Computed values

Compound  Space group  System  observed  Functional  Remark  Calculated energy gap [eV]
Cd2SnS2Se  P3m1  on the lattice of Pb2SnS2Se  -  HSEsol  doubtful: a control may not isolate what it is meant to, or may not be quite as described  0.80
Y2CS  R3m  -  -  MS1  -  0.72
MgCd3SeS3  Amm2  -  -  GW (G0W0 from PBEsol)  -  2.04
strontium orthogermanate  Ama2  (010) biaxial strain, ε = -3%  -  hybrid DFT (HSE06)  -  4.91
In4AlP4Sb  R3m  at the lattice parameters of In4AlAs4Sb  -  hybrid DFT (HSE06)  -  0.49
RbBrF  I4/mmm  -  -  AM05  -  2.16
magnesium metavanadate  C2/m  -  -  hybrid DFT (HSE06)  -  4.27
Ti3Ag  Pm-3n  -3% biaxial strain in (001), no Poisson relaxation  -  hybrid DFT (HSE06)  -  0.00
TaAl2W3  P4/mmm  -  -  DFT-LDA  -  0.00
InCdGaF6  P312  -  -  hybrid DFT (HSE06)  -  3.67
Sc6As2PSb3  C2/m  -  -  hybrid DFT (HSE06)  -  0.00
CoNiGe4  R-3m  pressurized to 5 GPa  -  hybrid DFT (HSE06)  -  0.00
CsAlSbH  R3m  at the lattice parameters of RbAlSbH  -  AK13  -  2.66
C2CdN2S2  P21/c  -  -  HSE12s  -  4.22
EuMoCoP2  I-4m2  at the lattice parameters of EuFeCoP2  -  DFT (r2SCAN)  -  0.00
LaPt2Cu2  P4/mmm  -  -  PBEsol+SOC  -  0.00
InAl3P2As2  R3m  -  -  r2SCAN0  -  2.82
Sc6LiCd2Ga3  Immm  -  -  hybrid DFT (HSE06)  -  0.00
Ta2Li  P21/m  at the lattice parameters of Ta2Cu  -  DFT-LDA  -  0.00
molybdenum trioxide  P-421m  -  MoO3 (Pnma): band gap = 2.8 eV (powder, diffuse reflectance)  PBE0  -  3.22
ScV2Al4  I4/mmm  -  -  hybrid DFT (HSE06)  -  0.00
CsSnGaF6  P1  uniaxial strain ε = -2.4% along [001]  -  DFT (PBEsol)  -  4.30
Y2CF2  P-3m1  -  -  hybrid DFT (HSE06)  -  1.96
CsRhSe2  R-3m  -  -  hybrid DFT (HSE06)  -  1.76
TiCr3  Immm  -  -  DFT (r2SCAN)  -  0.00
SrHfCu4Al2  P-6m2  -  -  r2SCAN+SOC  -  0.00
In2Al2AsSb3  P-4m2  at the lattice parameters of In2Al2PSb3  -  GAM  -  0.20
Sc2CF2  R-3m  +1.5% biaxial strain in the (0001) plane  -  HISS  -  2.37
Sc3Se2S2  C2/m  -  -  optB88-vdW  -  0.00
dimanganese nitride  P63/mmc  pressurized to 6 GPa  -  WC  -  0.00
SrScF5  P-1  -  -  evGW0@PBEsol  -  11.12
Ga5N4P  Imm2  -  -  GW (G0W0 from r2SCAN)  -  1.07